Simulation summary

Ba2TiSnO6 [No. 123] | GLLB-SC | calculated smallest valence-to-conduction band gap at the same k-point 5.048 eV
Ba6CaAu [No. 139] | r2SCAN+rVV10 | atomic volume 50.1 A^3/atom
alpha-sodium metathioantimonite, started as P-1 | SevenNet-0 (machine-learned potential) | relative total energy (C2/m phase taken as zero) -15.00 meV per atom
CN6O [No. 62], +2.25% biaxial strain in the (001) plane | r2SCAN+D3(BJ) (remark: doubtful: the pseudopotential, basis or grid may have caused an error) | a-axis lattice constant 5.492 Å | b-axis length 5.631 Å | lattice constant c 13.69 Å | ρ 1.758 g/cm^3; vs measured: CN6O (Pnma): a = 5.431, b = 5.797, c = 13.8 Å (150 K, diffraction, on the paper's own axes)
F (elemental fluorine) [No. 64] | LDA | atomic volume 10.8 A^3/atom
Ca2FeN2 [No. 12] | PBEsol (remark: not the ground state) | a-axis lattice constant 10.68 Å | b-axis length 4.908 Å | lattice constant c 6.566 Å | ρ 3.695 g/cm^3 | average nearest-neighbor distance ⟨d_NN⟩ 2.028 Å | cell angle beta (conventional cell) 121.1 deg
Mn2IrCo2PdGa2 [P-4m2], at 8 GPa | TASK | average DOS within approximately ±0.2 eV of the Fermi level 0.336 states/eV per atom | spin polarization ratio near the Fermi energy -8.30 % | highest spin magnetic moment among all atomic sites 3.748 μB
Cd4S3Te [Cmmm] | r²SCAN | average DOS within approximately ±0.2 eV of the Fermi level 0.093 states/eV per atom
MgCuO2 [No. 107] | HSE06+D3(BJ) (remark: doubtful) | calculated energy band gap 0.00 eV
HfZrNi2Au [No. 65], +2% biaxial strain in the (001) plane | PBEsol | ΔE vs. the undeformed cell 8.909 meV per atom | mean in-plane stress σ_∥ (positive = tensile) 4.257 GPa
Y3Cd2Al7 [No. 166] | HSE06 | calculated energy band gap 0.00 eV
BaCF [No. 12], +1.5% shear strain between [100] and [010] | PBEsol (remark: doubtful) | electron effective mass 0.90 m_e
Ir3Mg4 [No. 166] | PET-OMat-S (machine-learned potential) (remark: doubtful: it relaxed to a cell whose proportions differ from the given one's by over 8%) | elastic constant C11 163.4 GPa | elastic constant C12 109.5 GPa | elastic constant C13 64.51 GPa | elastic constant C33 154.0 GPa | elastic constant C44 14.22 GPa
Zr2CrN [No. 194] | HSE06 (remark: not the ground state) | net magnetization 0.69 μB/atom
CaCd5As4 [No. 164] | LDA (remark: doubtful: it includes the strain energy of another functional's geometry) | E_form -0.27 eV atom⁻¹
C2H6O6 [No. 14] | HSE06+D3 | lowest q = 0 optical phonon frequency ν_opt (minus sign if imaginary) 65.19 1/cm
Fe3Ga [No. 223] | r²SCAN | average DOS within approximately ±0.2 eV of the Fermi level 0.506 states/eV per atom | spin polarization ratio near the Fermi energy -22.31 % | highest spin magnetic moment among all atomic sites 2.639 μB; vs measured: Fe3Ga (Fm-3m): ordered moment 2.5 μB (for Fe)
NaAlCr2O8 [No. 12] | HSE06 | ⟨d_NN⟩ (Al site, 6-fold coordination) 1.894 Å
Pd4FeNi4 [No. 139] | SevenNet-0 (machine-learned potential) | E_form 0.05 eV atom⁻¹
NbAl5 [No. 155] | MACE-MPA-0 (machine-learned potential) | elastic constant C44 77.91 GPa | isotropic Poisson ratio (VRH) 0.271 | speed of sound (longitudinal, polycrystalline) 7.529 km/s | polycrystalline transverse sound velocity 4.219 km/s | Debye temperature Θ_D from the average sound velocity 556.6 K
MnRhAsO [No. 59], spins up-down-up-down | HSE06 | net magnetization 0.00 μB/atom
Pd4Ge [No. 125] | HSEsol (remark: doubtful) | average DOS within approximately ±0.2 eV of the Fermi level 0.325 states/eV per atom
Sc3SiS2 [No. 71], -0.5% biaxial strain in the (001) plane | HSE06 | calculated energy band gap 0.00 eV
Nb4Mo [I4/m] | PBEsol | calculated energy band gap 0.00 eV